Computed values

compound	space group	system	lab value	theory	remark	result
BaNiGa2	R-3m	(10-10) surface, 3.6 Å film	-	DFT-r2SCAN	-	workfunction 3.42 eV
In5GaAs3Sb3	P3m1, #156	neutral point defect V_In (site 4 of 5), 36-atom host supercell	-	PBEsol+D3(BJ)	doubtful	total spin magnetic moment of the cell 0.372 μ_B; largest local magnetic moment (spin contribution) 0.044 μ_B
Ca2LaTaO6	C2/m, #12	(010) slab, 8.8 Å thick layer	-	DFT-HSE06	doubtful: the cells may differ in a second way, such as a distortion that only some of them made, so their differences needn't come from the stated change	specific surface energy 1.33 J m-2
Ba10Bi4O3	I4/mmm, #139	point defect In_Bi (9-fold site), substituted fraction x = 1/8	-	DFT-r2SCAN	-	average DOS within approximately ±0.4 eV of the Fermi level 0.387 states/eV per atom
ScGa2AlN4	Cmmm, #65	neutral point defect V_Sc, pure-element reservoirs, 32-atom supercell	-	SevenNet-0+D3(BJ) (machine-learned potential)	-	E_f 8.42 eV
BaIrRhP2	I-4m2	-	-	DFT-PBEsol	without LO-TO splitting	ω_max(Γ) 416 cm-1
PbSbO2I	P21/m	-	PbSbO2I (alloy, I4/mmm): band gap = 2.48 eV (UV/Vis diffuse reflectance)	HSEsol	-	calculated band gap 2.94 eV
TaSn2	Fddd, #70	(010) slab, 7.3 Å thick layer	-	PET-OMAD-S (machine-learned potential)	-	specific surface energy 1.36 J m-2
MnP-type PdGe	Pnma	(110) surface, 4.5 Å film	-	DFT-r2SCAN	-	workfunction 4.74 eV
BaSrW2O8	I-4m2	(100) surface, 11.8 Å film	-	DFT-HSE06	-	electron affinity χ 2.23 eV
KTlInTiCl6	R3, #146	-	-	DFT-HSE06	-	atomic volume 31.0 Å^3/atom
InAl2P3	Cc, #9	point defect S_P (site 3 of 3), substituted fraction x = 1/24	-	AM05	-	calculated maximum bandgap in the neighbourhood of the Fermi energy 1.584 eV; calculated energy gap between occupied and unoccupied states 0.000 eV
InAl3P2Sb2	P3m1	neutral Sb-on-In antisite, 32-atom cell, from the pure elements	-	SCAN	doubtful: it includes the strain energy of another functional's geometry	E_f 2.16 eV
La2Ti2SiO9	C2/m, #12	point defect Bi_Ti (site 1 of 2), substituted fraction x = 1/4	-	r2SCANh	doubtful: a missing or small moment may come from starting with too little spin, or none	calculated maximum bandgap in the neighbourhood of the Fermi energy 1.633 eV; calculated energy gap between occupied and unoccupied states 0.000 eV; total spin magnetic moment of the cell 0.000 μ_B; largest local magnetic moment (spin contribution) 0.000 μ_B
Zr4AuGe	P4/mcc, #124	(101) slab, 4.2 Å thick layer	-	SCAN+rVV10	-	workfunction 3.87 eV
RbSrCl3	P4/mbm, #127	-	-	DFT-HSE06	-	Hill-averaged shear modulus GH 9.84 GPa; modulus of elasticity (Hill average) 25.60 GPa; elastic stiffness coefficient c11 28.09 GPa; elastic stiffness coefficient c12 18.91 GPa; elastic stiffness coefficient c13 11.10 GPa; elastic stiffness coefficient c33 58.10 GPa
ZrPd3	I4/mmm, #139	(100) slab, 4.0 Å thick layer	-	DFT-PBEsol	-	workfunction 4.47 eV
MnCo4	I4/m, #87	(100) slab, 8.2 Å thick layer	-	DFT-PBEsol	-	average DOS within approximately ±0.2 eV of the Fermi level 1.524 states/eV per atom; DOS spin polarization near EF -28.12 %; largest local magnetic moment (spin contribution) 3.192 μ_B
α-Sn	Fd-3m	Fe substituting for Sn, 12.5% Fe	-	PBEsol+DMFT	-	maximum PM-phase persistent d-shell moment 2.670 μ_B; largest instantaneous d-electron local moment 2.817 μ_B
AsNbO4	P-1	Ni substituting for As, 1 in 6	-	DFT-HSE06	-	total spin magnetic moment of the cell 3 μ_B; largest local magnetic moment (spin contribution) 1.718 μ_B
RbGdO2	R-3m, #166	point defect S_O, substituted fraction x = 1/14	-	DD-RSH-CAM	-	calculated maximum bandgap in the neighbourhood of the Fermi energy 5.594 eV; calculated energy gap between occupied and unoccupied states 5.594 eV; total spin magnetic moment of the cell 49 μ_B; largest local magnetic moment (spin contribution) 6.994 μ_B
NbW6Mo	Cmmm, #65	point defect Ta_Nb, substituted fraction x = 1/4	-	DFT-HSE06	-	energy of substitution -0.12 eV
Sr2TaNbN2O4	I4	-	-	DFT-HSE06	-	atomic volume 13.2 Å^3/atom
Li4AlGa3Se8	I-4m2, #119	-	-	PET-MAD-S 1.6 (machine-learned potential)	-	Hill-averaged shear modulus GH 20.65 GPa; modulus of elasticity (Hill average) 52.96 GPa; highest Gamma-point phonon wavenumber of the calculated cell 400.1 cm-1; ΔH_mix relative to LiGaSe2 (P-4m2) and LiAlSe2 (P-4m2) 0.124 meV atom⁻¹; ν_VRH 0.282; longitudinal wave velocity of the polycrystalline aggregate 4.109 km s⁻¹
Ba8CaSe3Te6	P31m, #157	-	-	DFT (LDA)	-	ΔHf -1.87 eV/atom
zircon-type EuCrO4	-	-	volume = 13.76 Å³/atom (diffraction)	DFT-r2SCAN	-	atomic volume 14.3 Å^3/atom
Nb13Rh3	Amm2, #38	-	-	DFT-r2SCAN	-	unit cell dimension a 6.554 angstrom; length of lattice vector b 9.187 angstrom; lattice parameter c 9.123 angstrom
InGa3S4	R3m	-	-	HSE06+D3(BJ)	-	calculated maximum bandgap in the neighbourhood of the Fermi energy 2.158 eV; calculated energy gap between occupied and unoccupied states 2.158 eV
rhombohedral lanthanum gallate	R-3c, #167	-	-	DFT-HSE06	doubtful: it includes the strain energy of another functional's geometry	ΔHf -2.80 eV/atom
Ba2PdS	Imma, #74	-	-	DFT-HSE06	-	atomic volume 33.8 Å^3/atom
ScHf3Pt2	-	(110) film, slab thickness of about 8 Å, indexed in the ordered cell, Sc atoms nearest the surface replaced with Ti	-	DFT-HSE06	-	average DOS within approximately ±0.2 eV of the Fermi level 0.546 states/eV per atom; DOS spin polarization near EF 1.52 %; largest local magnetic moment (spin contribution) 1.230 μ_B
BaAuGe	P63/mmc, #194	point defect Zn_Au, substituted fraction x = 1/8	-	BLYP	-	average DOS within approximately ±0.4 eV of the Fermi level 0.701 states/eV per atom